We ran r²SCAN+U on bismuth nickel manganese oxide (Bi2NiMnO6) (No. 15) and found that its net spin moment is 0.50 μB per atom. Experiment gives Bi2NiMnO6 (monoclinic rock-salt ordered double perovskite, C2) a saturation moment per atom of 0.41 μB (ceramic, 5 K, SQUID magnetometry).
When Mn2FeNbO6 (R3) is calculated with r²SCAN+U, the net spin moment is 0.00 μB per atom.